According to MS1, the platinum silicide Pt₂Si₃ (P6₃/mmc, No. 194) ((101̄0)-plane biaxial strain: +3%) has a volume per atom of 16.2 Å³/atom.

At the GGA-PBEsol level, rock-salt scandium bismuthide shows a volume per atom of 26.2 Å³/atom.

At the GGA-PBEsol level, the strontium hafnium titanium selenide Sr₂HfTiSe₆ (P4mm, No. 99) (at 0.5 gigapascals) shows a volume per atom of 25.9 Å³/atom.

At the PET-OMat-S (machine-learned potential) level, the plutonium silicide Pu₃Si₂ (P4/mbm, No. 127) shows a volume per atom of 22.5 Å³/atom.

According to r²SCAN, Ga₄NAs₃ (Cm, No. 8) has a volume per atom of 19.5 Å³/atom.

According to SOGGA, intermetallic MoRu₂Co (Pmm2, No. 25) has a volume per atom of 12.9 Å³/atom.

According to HSE, intermetallic Ca₅Pb₄Al (P4/mmm, No. 123) (at 1 gigapascals) has a volume per atom of 28.5 Å³/atom.

According to GGA-PBEsol, the molybdenum gallium carbide Mo₂Ga₂C (P6₃/mmc, No. 194) (uniaxial [0001] strain of -0.8%) has a volume per atom of 14.2 Å³/atom.

At the r²SCAN level, intermetallic Co₃NiCu₂ (P4mm, No. 99) ((001)-plane biaxial strain: -0.5%) shows a volume per atom of 11.0 Å³/atom.

At the r²SCAN level, the magnesium cobalt oxide Mg₃CoO₆ (R3̄, No. 148) shows a volume per atom of 10.0 Å³/atom.

According to GFN1-xTB (tight binding), Sn₆GeSi₃ (R3m, No. 160) has a volume per atom of 29.1 Å³/atom.

As measured, LiInSn (F-43m) has a volume of 24.80 Å³/atom (diffraction). At the GGA-PBEsol level, half-Heusler LiInSn (F-43m) shows a volume per atom of 24.7 Å³/atom.

According to r²SCAN, intermetallic Au₈In₂Bi (P1̄, No. 2) has a volume per atom of 20.2 Å³/atom.

According to r²SCAN, the calcium ruthenium lead oxide CaRuPb₂O₆ (R3̄, No. 148) (uniaxial [11̄00] strain of +4.5%) has a volume per atom of 14.0 Å³/atom.

According to GGA-PBEsol, intermetallic ScZr₂Rh₄Zn (R3̄m, No. 166) ((112̄0)-plane biaxial strain: -3%) has a volume per atom of 15.6 Å³/atom.

According to r²SCAN+D3(BJ), CBr₃F (tribromofluoromethane) (Pnma, No. 62) has a volume per atom of 26.1 Å³/atom.